compound	symmetry	measured	theory	result
orthorhombic tetraphosphorus triselenide	Pnma	-	HSE06	calculated lowest direct bandgap 2.81 eV
chalcopyrite zinc germanium nitride	-	ZnGeN2 (Pna21): band gap = 3.2 eV (powder, diffuse reflectance at room temperature)	HSE06	calculated lowest direct bandgap 3.02 eV; ρ_calc 6.08 g/cc; signed distance to the hull of all other phases (positive above) 9 meV atom⁻¹